* Al3ZnCu2PdRh (space group P4/nmm): DFT-r2SCAN rigidity modulus 52 GPa, modulus of elasticity 140 GPa
* AlBiO3 (space group Pmc2_1): DD-RSH-CAM with spin-orbit coupling calculated energy gap 3.94 eV
* MgSi4C4O (space group P3m1): an optimally tuned hybrid (PBE-based) calculated direct–fundamental bandgap difference (optimally tuned hybrid functional) 1.08 eV, tuned fraction of short-range exact exchange 26.2 %, second central moment of the Wannier function used in the tuning procedure 1.99 Å²
* AlPtSi (space group P4_2/mmc): DFT-r2SCAN rigidity modulus 51 GPa, modulus of elasticity 140 GPa
* Au8Sc7LaGe8 (space group P3m1): DFT-r2SCAN calculated energy gap 0.00 eV
* IrMnTe4 (space group P-3m1): DFT-PBEsol maximum local magnetic moment 3.10 μB, saturation magnetization 0.00 T, magnitude of the spin polarisation P at the Fermi energy 0.00 %, E(lowest non-FM order) − E(FM) -4 meV per magnetic atom
* PtS (space group P42/mmc): r2SCAN+rVV10 density 10.22 g/cm3, cohesion energy 5.12 eV/atom; vs experimental value: density 10.04 g/cm³ (298 K), cohesive energy 4.83 eV per atom
* Al2Be3PbO7 (space group P6_3mc): DFT-r2SCAN net magnetization 0.00 Bohr magnetons per atom
* 3C-SiC, H in an interstitial position (H_i): r2SCAN+rVV10, against HSE06's band edges donor level below the CBM 0.43 eV, acceptor ionization energy 1.79 eV, distance of the deepest charge transition level from the closer band edge 0.43 eV, formation energy of H_i⁺ at the VBM 1.26 eV
* Hf3ScCaN5 (space group R3m): DFT-r2SCAN cell volume per atom 12.1 A^3/atom
* NiCoGeAs (space group Pmn2_1): r2SCAN+rVV10 calculated energy gap 0.00 eV
* ZrO2 (space group Pnma): DFT-r2SCAN cell volume per atom 14.4 A^3/atom; vs experimental value: ZrO2 (P21/c): volume 11.72 Å³/atom (diffraction)